[DFT-r2SCAN] LaGaN2 [I-42d, No. 122]: G-modulus = 53 GPa, elastic modulus (E) = 139 GPa
[r²SCAN, for the best-conducting or the mean polarisation] In3HfO6 [R-3, No. 148]: first plasmon energy E_p (best-conducting or mean polarisation) = 1.64 eV
[anisotropic Eliashberg theory in r²SCAN] TiMo2C2 [P-3m1, No. 164]: anisotropic Eliashberg T_c (r2SCAN) = 1.2 K
[DFT-HSE06] Hf2W6Be6SiC12 [C2/m, No. 12]: calculated VBM–CBM gap = 0.00 eV
[DFT-r2SCAN] RhBe2Al [Fm-3m, No. 225]: ΔH_f = -0.43 eV per atom
[r²SCAN+U+rVV10] WOF6 [Cm, No. 8], (110) face: γ_surf = 0.09 J m-2
[Eliashberg theory (on r²SCAN's linear response, with PBEsol's spin-orbit correction)] LaSn3 [Cmcm], spin-orbit: if heavy: clean-limit coherence length (r2SCAN, with any SOC correction) = 1620 nm, λ⟨ω²⟩ (r2SCAN, with any SOC correction) = 60 meV²
[r²SCAN+rVV10] CaCd3O4 [Pm-3m]: net magnetization = 0.00 μ_B/atom
[r²SCAN+rVV10] In5As3S3 [Pmm2]: incompressibility = 37 GPa
[DFT-PBEsol] CaHf3S6 [C2/m]: ρ = 5.86 g/cm3, energy relative to the most stable decomposition products = -5 meV atom⁻¹, N(E_F) = 0.32 per eV per atom
[r²SCAN+U] brannerite-type CdV2O6 [C2/m]: mean atomic volume = 11.9 Å3/atom; vs measured: volume 12.01 Å³/atom (diffraction)
[DFT-r2SCAN] BaOs2B2 [I4/mmm, No. 139]: mean atomic volume = 18.4 Å3/atom
[DFT-HSE06] Tl2Ta3NbO11 [C222_1, No. 20]: calculated VBM–CBM gap = 2.58 eV
[r²SCAN, for the best-conducting or the mean polarisation] Hg4Ni4OF13 [F-43m, No. 216]: photon energy at which the imaginary part of the interband dielectric function reaches 1 (highest-conductivity polarization or polarization average) = 0.93 eV, first plasmon energy E_p (best-conducting or mean polarisation) = 0.81 eV
[DFT-r2SCAN] Mg2ZnN2 [Ibca, No. 73]: ΔH_f = -0.65 eV per atom
[r²SCAN+rVV10, from the optical spectrum] Ta3As2 [I4/mmm, No. 139]: free-carrier plasma frequency ω_p = 4.02 eV